Simulation summary

r2SCAN meta-GGA predicts that SnCdTl2Te4 (space group No. 121) has a density of 7.02 g/cm³, an energy above competing phases of -8 meV/atom and a cohesive energy of 2.59 eV/atom.
rev-vdW-DF2 gives LiPO2F2 (LiDFP) (space group No. 12) an energy of formation of -2.58 eV/atom.
r2SCAN meta-GGA predicts that Ca2BaF6 (space group No. 193) has a net moment of 0.00 μB/atom.
r²SCAN+U gives Mn3O2F2 (space group No. 115) an energy of formation of -2.30 eV/atom.
r²SCAN+rVV10 predicts that NbAgCs2Se4 (space group No. 70) has a density of 4.71 g/cm³, an energy above competing phases of -39 meV/atom and a cohesive energy of 3.91 eV/atom.
r2SCAN meta-GGA predicts that Co3O4 (space group Cmmm) has a net moment of 0.00 μB/atom.
r2SCAN meta-GGA predicts that Ba2PbCeO6 (space group P21/c) has an energy of formation of -2.70 eV/atom.
r²SCANh gives HfTiO4 (space group P2/c) a volume of 11.0 Å³/atom.
r2SCAN meta-GGA predicts that NiTb2N2 (space group No. 139) (remark: 4f levels left out) has a theoretical band gap of 0.00 eV.
r2SCAN meta-GGA predicts that LiO3 (space group Cm) has an energy of formation of -0.63 eV/atom.
r2SCAN meta-GGA predicts that BeZnSi2O6 (space group No. 21) has a net moment of 0.00 μB/atom.
r²SCAN+rVV10 gives SnClF3 (space group No. 129) an energy of formation of -2.31 eV/atom.
r2SCAN meta-GGA gives HgPtF6 (space group R-3) (no spin) a theoretical band gap of 2.34 eV.
DD-r²SCANH with spin-orbit coupling predicts that Mg5BaSb4 (space group No. 119) has a theoretical band gap of 1.26 eV.
r2SCAN meta-GGA gives Mn3S4 (space group No. 2) an energy of formation of -0.95 eV/atom.
r2SCAN meta-GGA gives CaCu5-type Cu5Yb a volume of 14.5 Å³/atom. Experimentally, it has a volume of 14.83 Å³/atom (diffraction).